{"formula": "Pd3Pb", "sg": "Pm-3m", "xc": "r²SCAN", "formation energy per atom [eV/atom]": -0.32, "measured": "formation enthalpy -118 kJ/mol (give or take 0.032, by direct synthesis calorimetry)"}
{"formula": "C49 ZrSi2", "xc": "RPBE", "orientation-averaged shear modulus G [GPa]": 91.5, "effective isotropic Young modulus Y [GPa]": 219, "effective isotropic Poisson ratio": 0.197, "elastic stiffness c11 [GPa]": 226, "elastic stiffness c12 [GPa]": 72.5, "elastic stiffness c13 [GPa]": 83.1, "measured": "Young's modulus 262.82 GPa (293 K), Poisson's ratio 0.22"}
{"formula": "defect chalcopyrite CdGa2S4", "xc": "revPBE", "cell length a [Å]": 5.723, "lattice parameter c [Å]": 10.474, "measured": "a = 5.577, c = 10.08 Å (thiogallate)"}
{"formula": "ScNi", "sg": "Pm-3m", "xc": "PBE0", "cell length a [Å]": 3.151, "measured": "a = 3.171 Å (polycrystal, X-ray diffraction)"}